Zr₂W₃N₅ [P6̄m2] by PBEsol → calculated band gap 0.00 eV
Sr2Cu2Al [Immm] by r2SCAN → calculated band gap 0.00 eV
Cs₃Br₂Cl [Cmcm] by HSE06 → calculated band gap 5.50 eV
PdCo₃GeSi₃ [R3] by LDA → calculated band gap 0.00 eV
Ta₃Cu [P4/mmm] by revTPSS → calculated band gap 0.00 eV
Cu₅Ge [R32], +2.4% biaxial strain in the (0001) plane by HSE06 → calculated band gap 0.00 eV
Ba2IrO4 [I4/mmm], +0.5% biaxial strain in the (110) plane by HSE12+SOC → calculated band gap 0.00 eV [observed: Ba2IrO4 (I4/mmm): band gap = 0.11 eV (film, 295 K, optical absorption edge)]
LiZrBi [P4/nmm] by HSE06 → calculated band gap 0.00 eV
YRu₂P₂ [I4/mmm], +1.12% shear strain between [100] and [001] by r2SCAN → calculated band gap 0.00 eV
Hf₄PtPd [P4/mmm] by HISS → calculated band gap 0.00 eV
La₂PtZn [Amm2] by HSE06 → calculated band gap 0.00 eV
MgAg₂GeSe₄ [I4̄], +0.8% uniaxial strain along [100] by r2SCAN → calculated band gap 0.99 eV
RuIrNiAl₃ [P4mm] by HSE03 → calculated band gap 0.00 eV
SiCl2 [Pnma] by DSH → calculated band gap 4.35 eV
CoSi₂ [I4/mcm] by HSE12 → calculated band gap 0.00 eV
LaYPd2 [Fm-3m], on the lattice of LaYAg2 by MS-B86bl → calculated band gap 0.00 eV
TiRhNi₂ [I4/mmm], on the lattice of TiRhCu2 by r2SCAN → calculated band gap 0.00 eV
AuCu4In2Sn [Pmm2] by optB86b-vdW → calculated band gap 0.00 eV
Pt₃SeS₃Te₂ [P3m1], +2.4% biaxial strain in the (0001) plane by r2SCAN → calculated band gap 0.00 eV
cubic CdTe by MS2 → calculated band gap 1.00 eV [observed: band gap = 1.5 eV (sphalerite, at Γ)]
Ca₂Mg₄SSe₅ [P1̄] by GW (G0W0 from HSE06) → calculated band gap 4.09 eV
Ba₄SbCl₅ [Immm], on the lattice of Ba4AsCl5 by PBEsol → calculated band gap 1.03 eV
LaCa₄Mg [P4/mmm] by HSE06 → calculated band gap 0.00 eV
InGa₆P₄Sb₃ [Cm] by rev-vdW-DF2 → calculated band gap 0.00 eV
KLiWO4 [I-4] by B3PW91 → calculated band gap 7.09 eV
TaCuSi₂ [P4/nmm] by r2SCAN+SOC → calculated band gap 0.00 eV
VMoP₂ [Pmm2], 1 + 1 superlattice by HSE06 → calculated band gap 0.00 eV
Al₂S₂Se [I4₁md] by GW (G0W0 from r2SCAN) → calculated band gap 4.66 eV
Ba₂CaPbSe₄ [P2/m] by HSE06 → calculated band gap 2.76 eV
Pb₄SnTe₅ [I4/mmm] by r2SCAN+rVV10 → calculated band gap 0.73 eV [observed: Pb0.8Sn0.2Te (alloy, Fm-3m): band gap = 0.21 eV (300 K, p-type, electrolyte contact, near-surface region, capacitance-voltage extrapolation)]
ordered Hf₀.₅Ti₀.₅C [Pmmn] by HSE06 → calculated band gap 0.00 eV
ScHfAl₄ [F4̄3m] by HSE06 → calculated band gap 0.00 eV